r2SCAN run on tetragonal InGa₄P₂Sb₃ (space group I4̄m2, tetragonal), fixed InGa₄P₂As₃ cell (remark: doubtful: a control may not isolate what it is meant to, or may not be quite as described) finished: calculated smallest valence-to-conduction band gap at the same k-point = 0.534 eV
r2SCAN run on hexagonal Ca₃Al₄Ga₂ (space group P6̄2m, hexagonal) finished: e-ph resistivity at 300 K (I ∥ ab) = 37.87 micro-ohm cm, ρph(300 K) along c = 23.84 micro-ohm cm, electron-phonon coupling strength λ = 0.317, mean free path of electrons at 300 K = 9.058 nm
PBEsol run on MAX-phase Ti₂AlN, sheared by +2.25% between the [0001] and [112̄0] axes finished: bulk resistivity at room temperature = 18.5 micro-ohm cm; vs measured: unstrained Ti2AlN (211 MAX phase, P63/mmc): resistivity 34.3 μΩ cm (300 K, sample b, residual resistivity ratio 2.8)
HSE06 run on YTaO4 (space group I-4m2) finished: volume per atom = 14.6 Å³ per atom; vs measured: YTaO4 (P2/c): volume 12.21 Å³/atom (diffraction)